Computed values

Crystal & Symmetry & measured & Functional & Bulk modulus [GPa] \\
\hline
CoTaO4 & I41md & - & r2SCAN+U & 226 \\
WFe$_4$SiB$_2$ & I4/mcm & - & r2SCAN & 199 \\
Fe3Ni13 & P-6m2 & - & r2SCAN & 211 \\
MgNb$_4$FeGa$_{18}$ & Cmmm & - & r2SCAN & 113 \\
Sr$_2$FeGaAsO$_3$ & P4/nmm & - & r2SCAN & 96 \\
Mo2TcB2 & P4/mbm & - & r2SCAN & 327 \\
Mo$_2$FeB$_2$ & P4/mbm & - & r2SCAN & 288 \\
MnCoSi$_3$ & P-4c2 & - & r2SCAN & 198 \\
Mn$_2$SiO$_4$ & I-42d & Mn2SiO4 (Pnma): bulk modulus = 128.9 GPa (300 K, adiabatic, isotropic average) & r2SCAN & 121 \\
BiMnO$_3$ & P2$_1$/c & - & r2SCAN+U & 85 \\
RuVF$_6$ & P-1 & - & r2SCAN+U & 40 \\
3R-CuGaO$_2$ & - & bulk modulus = 202 GPa (delafossite, powder) & r2SCAN+rVV10 & 179 \\
Y11Sb5O28 & Pm & - & r2SCAN & 155 \\
TiAs & P63/mmc & - & r2SCAN & 127 \\
CuBS$_2$ & P-42m & - & r2SCAN & 38 \\
As$_2$Se$_3$ & R-3m & As2Se3 (amorphous): bulk modulus = 14.37 GPa (298 K, adiabatic) & r2SCAN+D4 & 38 \\